Calculations on B2 TiCo with PBE (remark: doubtful) yield a density of 6.778 g/cc, an avg. NN distance rNN of 2.571 angstrom, a unit cell dimension a of 2.969 angstrom and a mean distance d_avg of the 8 nearest atoms from the Co site of 2.571 angstrom. In experiments on it, a = 2.986 Å (powder, X-ray diffraction).